With PBEsol, we obtain for Ca1 Mg2 Sb2 in #164 (-1.5% (0001) biaxial strain, out-of-plane dimension fixed) a hole effective mass (harmonic mean over directions) of 0.216 mₑ, an E(ε) − E(0) of 4.641 meV atom⁻¹ and a half-trace of the in-plane stress tensor (compression negative) of -1.809 GPa. With PBE, we obtain for C3 Ta2 Zr1 in #164 a volume per atom of 11.7 A^3/atom. With PET-OMAD-S (machine-learned potential), we obtain for K2 Pt1 in #225 a lowest q = 0 optical phonon frequency ν<sub>opt</sub> (minus sign if imaginary) of 95.89 1/cm. Calculations on AlGa3Sb4 in P-43m with LDA yield a volume per atom of 27.8 A^3/atom. Calculations on NaH in Fm-3m (at 12 GPa) with PBE0@PBE yield a theoretical minimum direct energy gap of 7.277 eV. Calculations on TiMo3 in P4/mmm with PET-MAD-S 1.6 (machine-learned potential) yield a bulk modulus B<sub>0</sub> of 160 GPa. With PBEsol, we obtain for Y2InN3 in P-3m1 a heat of formation of -1.22 eV per atom. With PBEsol, we obtain for antifluorite Li<sub>2</sub>S in #225 ([110], [001] shear strain component = +4.5%) a theoretical E<sub>g</sub> of 3.11 eV. Calculations on C2 V1 in #191 (using the VB<sub>2</sub> cell parameters) with PBE yield a density of states within about 0.2 eV of the Fermi energy of 0.714 states/eV per atom, a mean Fermi speed of 5.281 10⁵ m/s and a highest spin moment of any atom of 0.000 Bohr magnetons. Measurements on K1 O3 Ta1 (Pm-3m) find a volume of 12.69 Å³/atom (298 K, diffraction). With PET-OMAD-S (machine-learned potential), we obtain for K1 O3 Ta1 in #221 a volume per atom of 12.7 A^3/atom. Calculations on half-Heusler ScNiSb in #216 with LDA yield a volume per atom of 17.6 A^3/atom. When unstrained InP (zincblende, F-43m) is measured, the highest zone-centre phonon is 308.2 cm⁻¹ (4.2 K, quoted from earlier work). With PBEsol, we obtain for cubic InP in #216 (uniaxial strain ∥ [001]: -1.5%) (remark: without LO-TO splitting) a highest optical phonon frequency at Γ of 298 1/cm.